Computed values

orthorhombic Ag₂Pt₃Ru₅ (space group Cmmm) | RPBE | total magnetic moment per atom: 0.14 μ_B/atom
rhombohedral Fe₂O₆PbTi (space group R3), in the unit cell of BaFe₂TiO₆ | HSE06 | total magnetic moment per atom: 0.00 μ_B/atom
monoclinic CoCuNi₂ (space group C2/m), +1% biaxial strain parallel to (001) | PBEsol | total magnetic moment per atom: 0.68 μ_B/atom
tetragonal O₆RuSr₂Zr (space group I4/m), -1% biaxial strain parallel to (001) | LDA | total magnetic moment per atom: 0.20 μ_B/atom
trigonal Cr₂Ge₂O₈Sr (space group P-3) | r²SCAN | total magnetic moment per atom: 0.00 μ_B/atom
orthorhombic Co₃Rh (space group Cmmm) | PBE | total magnetic moment per atom: 1.44 μ_B/atom
tetragonal Gd₂Ge₂Mg (space group P4/mbm) | LDA (VWN) | total magnetic moment per atom: 2.82 μ_B/atom
rhombohedral Be₃Ti (space group R-3m), +2.4% uniaxial deformation along [11-20], cell otherwise fixed | PBEsol | total magnetic moment per atom: 0.18 μ_B/atom
tetragonal NiPt (space group P4/nmm), in the unit cell of RuNi | PBE | total magnetic moment per atom: 0.42 μ_B/atom [observed: unstrained NiPt (disordered, Fm-3m): saturation moment per atom 0.25 μB (disordered, vibrating sample magnetometer)]
orthorhombic Hf₂MoO₈Zr (space group Amm2) | mBJ | total magnetic moment per atom: 0.17 μ_B/atom
cubic Cd₃MnO₄ (space group Pm-3m), -4.5% uniaxial deformation along [001], cell otherwise fixed | PBE | total magnetic moment per atom: 0.00 μ_B/atom
tetragonal Be₃CoMnZn₃ (space group P-4m2), strained +4.5% in shear between [110] and [001] | LDA | total magnetic moment per atom: 0.20 μ_B/atom
hexagonal AgCo₆Ni (space group P-6m2) | r²SCAN | total magnetic moment per atom: 1.46 μ_B/atom
L10 FePt (space group P4/mmm), +1% biaxial strain in the (001) plane | SCAN | total magnetic moment per atom: 1.77 μ_B/atom [observed: unstrained FePt (P4/mmm): net moment 1.7 μB/atom]
orthorhombic O₇Ti₂V₂ (space group Ima2) | PBE+U | total magnetic moment per atom: 0.36 μ_B/atom
triclinic Li₂NiO₈W₂ (space group P-1), -1.5% (010) biaxial strain, out-of-plane dimension fixed | PBEsol | total magnetic moment per atom: 0.15 μ_B/atom